{"formula": "BaAl2Se4", "sg": "Ama2", "xc": "r2SCAN+D4", "lowest ω_opt(Γ) (< 0 if imaginary) [cm^-1]": -40.87, "mean electronic dielectric constant ε_∞": 4.806, "n_∞ (orientational average)": 2.192}
{"formula": "ZrTiBSe", "sg": "P-6m2", "xc": "MACE-MPA-0 (machine-learned potential)", "lowest ω_opt(Γ) (< 0 if imaginary) [cm^-1]": 101.5}
{"formula": "KMg4SbBi2", "sg": "P4/mmm", "case": "+0.8% uniaxial strain along [001]", "xc": "PBEsol+D3(BJ)", "lowest ω_opt(Γ) (< 0 if imaginary) [cm^-1]": 44.36}
{"formula": "Y4AuZn2Al", "sg": "R-3m", "xc": "GGA-PBEsol", "lowest ω_opt(Γ) (< 0 if imaginary) [cm^-1]": 59.11, "phonon contribution to the basal-plane electrical resistivity at 300 K [μΩ·cm]": 56.66, "c-axis electron-phonon resistivity at 300 K [μΩ·cm]": 70.48, "λ_e-ph": 0.557, "300 K electron mean free path [nm]": 3.266}
{"formula": "Sc2Zr2FeRuCo2", "sg": "I4mm", "xc": "GGA-PBEsol", "lowest ω_opt(Γ) (< 0 if imaginary) [cm^-1]": 117.7}
{"formula": "Hf2NiGa", "sg": "P4/mmm", "xc": "GGA-PBEsol", "lowest ω_opt(Γ) (< 0 if imaginary) [cm^-1]": 80.99, "phonon contribution to the basal-plane electrical resistivity at 300 K [μΩ·cm]": 50.65, "c-axis electron-phonon resistivity at 300 K [μΩ·cm]": 38.67, "λ_e-ph": 0.764, "300 K electron mean free path [nm]": 2.778}
{"formula": "La2Sc3P4As", "sg": "Imm2", "xc": "GGA-PBEsol", "lowest ω_opt(Γ) (< 0 if imaginary) [cm^-1]": 54.85}
{"formula": "Mg3Mn2HgTe6", "sg": "P3m1", "xc": "r²SCAN", "remark": "not the ground state", "lowest ω_opt(Γ) (< 0 if imaginary) [cm^-1]": 18.11}
{"formula": "AgAuN4Te2", "sg": "P-1", "case": "+1.5% [010] uniaxial strain", "xc": "optB88-vdW", "lowest ω_opt(Γ) (< 0 if imaginary) [cm^-1]": 17.69}
{"formula": "rutile GeO2", "sg": "P4_2/mnm", "case": "-1% [110] uniaxial strain", "xc": "r²SCAN", "lowest ω_opt(Γ) (< 0 if imaginary) [cm^-1]": 164.0, "mean electronic dielectric constant ε_∞": 3.994, "n_∞ (orientational average)": 1.998, "lab value": "unstrained GeO2 (P42/mnm): electronic permittivity = 4.4 (along c); unstrained GeO2 (tetragonal, rutile, P42/mnm): refractive index = 2.05"}
{"formula": "WRuCoNi", "sg": "Pmmm", "xc": "HSE", "remark": "doubtful", "lowest ω_opt(Γ) (< 0 if imaginary) [cm^-1]": 140.4}
{"formula": "KAlS2", "sg": "R-3m", "xc": "SOGGA", "lowest ω_opt(Γ) (< 0 if imaginary) [cm^-1]": 117.6, "mean electronic dielectric constant ε_∞": 5.180, "n_∞ (orientational average)": 2.276, "birefringence (n_e − n_o)": -0.208}
{"formula": "Sc2TeS", "sg": "P6_3/mmc", "xc": "HSE", "lowest ω_opt(Γ) (< 0 if imaginary) [cm^-1]": 83.13}
{"formula": "CsPbSe3", "sg": "P-1", "xc": "r²SCAN", "lowest ω_opt(Γ) (< 0 if imaginary) [cm^-1]": 26.55}
{"formula": "Zn2SSe", "sg": "P-4m2", "case": "3 GPa", "xc": "HSE", "lowest ω_opt(Γ) (< 0 if imaginary) [cm^-1]": 61.64}
{"formula": "delafossite AgInO2", "case": "uniaxial strain ∥ [11-20]: -3%, transverse dimensions constant", "xc": "HSE", "lowest ω_opt(Γ) (< 0 if imaginary) [cm^-1]": 79.21}